formula, space group, case, theory, remark, result, measured
SrAl2O4, Fd-3m, -, DFT-r2SCAN, -, hole mass (harmonic mean over directions) 2.028 m_e, -
La2LuO3, P-3m1, -, WC+SOC, -, density of states within about 0.2 eV of the Fermi level 0.475 states/eV per atom, -
VGaF6, R-3, on the lattice of NiGaF6, SCAN+rVV10, -, net magnetic moment 0.25 μB per atom, -
Zr3SeS5, "R3, #146", -, HSE06+D3, -, lattice constant a 6.369 Å; lattice constant c 18.22 Å; density 3.992 g/cm³; mean distance to the nearest neighbour 2.568 Å; shortest distance from S to its first shell of neighbours 2.553 Å; longest distance from S to its first shell of neighbours 2.557 Å, -
Hf3ZrS8, "P-3m1, #164", -, DFT (LDA), without LO-TO splitting, highest zone-center phonon frequency 340 cm⁻¹, -
spinel magnesium orthogermanate, -, -1% biaxial strain in the (001) plane, DFT-r2SCAN, without LO-TO splitting, highest zone-center phonon frequency 783 cm⁻¹, "unstrained Mg2GeO4 (Fd-3m): highest zone-centre phonon = 777 cm⁻¹ (powder, Raman)"
CsLiPtF6, "P312, #149", on the lattice of RbLiPtF6, DFT-PBEsol, -, lowest optical phonon at the zone centre (negative if imaginary) 49.43 cm⁻¹; mean electronic relative permittivity 2.385; long-wavelength refractive index (mean over directions) 1.544; birefringence (extraordinary less ordinary index) -0.014, -
L21 MnPd2In, -, -, SOGGA, -, lowest optical phonon at the zone centre (negative if imaginary) 124.5 cm⁻¹, -
W2Mo, "Fmmm, #69", -, r2SCAN+SOC, -, volume 15.8 Å³ per atom, -
NbSiP, "P4/nmm, #129", -, OFR2, -, density of states within about 0.2 eV of the Fermi level 0.230 states/eV per atom, -
NiAuBi3, "P2_1/m, #11", +4.5% shear strain between [010] and [001], DFT-r2SCAN, -, lowest optical phonon at the zone centre (negative if imaginary) 25.49 cm⁻¹, -
IrNiCu, "I4mm, #107", on the lattice of CoNiCu, DFT-PBEsol, -, calculated band gap 0.00 eV, -